{"compound": "GaAl3N4", "space_group": "Pm", "lab value": "Al0.75Ga0.25N (alloy, wurtzite, P63mc): band gap 5.25 eV (film, 300 K, deep-UV photoluminescence)", "method": "HSE06 hybrid DFT", "calculated direct gap Eg^dir [eV]": 4.93, "calculated fundamental gap including spin–orbit effects [eV]": 4.92}
{"compound": "mercury zinc sulfide HgZn2S3", "space_group": "Cc, #9", "method": "HSE06 hybrid DFT", "calculated direct gap Eg^dir [eV]": 2.16, "calculated fundamental gap including spin–orbit effects [eV]": 2.14}
{"compound": "α-Mg2V2O7", "space_group": "P21/c, #14", "method": "HSE06 hybrid DFT", "calculated direct gap Eg^dir [eV]": 4.79}
{"compound": "Ag2GaAlS4", "space_group": "I-4", "method": "HSE06 hybrid DFT", "calculated direct gap Eg^dir [eV]": 2.70, "calculated fundamental gap including spin–orbit effects [eV]": 2.69, "density ρ [g/cm3]": 4.24, "energy relative to competing phases [meV/atom]": 1}
{"compound": "K3PS4", "space_group": "Pnma, #62", "method": "HSE06 hybrid DFT", "calculated direct gap Eg^dir [eV]": 4.03}
{"compound": "cadmium bromide CdBr", "space_group": "R-3m, #166", "method": "HSE06 hybrid DFT", "calculated direct gap Eg^dir [eV]": 2.93, "calculated fundamental gap including spin–orbit effects [eV]": 2.35, "density ρ [g/cm3]": 4.58, "energy relative to competing phases [meV/atom]": 43}
{"compound": "mercury sulfide HgS", "space_group": "P63mc, #186", "lab value": "HgS (P3121): band gap 2.0 eV (red form)", "method": "HSE06 hybrid DFT", "calculated direct gap Eg^dir [eV]": 0.37}
{"compound": "Ca3SiO5", "space_group": "P63mc, #186", "method": "HSE06 hybrid DFT", "calculated direct gap Eg^dir [eV]": 4.38}
{"compound": "In4SnS8", "space_group": "R3m", "lab value": "In4SnS8 (Fd-3m): band gap 2.0 eV (approximate)", "method": "HSEsol", "calculated direct gap Eg^dir [eV]": 1.36, "calculated fundamental gap including spin–orbit effects [eV]": 1.31, "density ρ [g/cm3]": 4.64, "energy relative to competing phases [meV/atom]": 18}
{"compound": "Cs2LiTbCl6", "space_group": "Fm-3m", "method": "HSE06 hybrid DFT", "remark": "4f levels left out", "calculated direct gap Eg^dir [eV]": 6.39}
{"compound": "monoclinic SiP2O7", "space_group": "P21/c, #14", "method": "HSE06 hybrid DFT", "calculated direct gap Eg^dir [eV]": 8.33}
{"compound": "barium strontium thorium telluride Ba2SrThTe7", "space_group": "Imm2, #44", "method": "HSE06 hybrid DFT", "calculated direct gap Eg^dir [eV]": 0.51}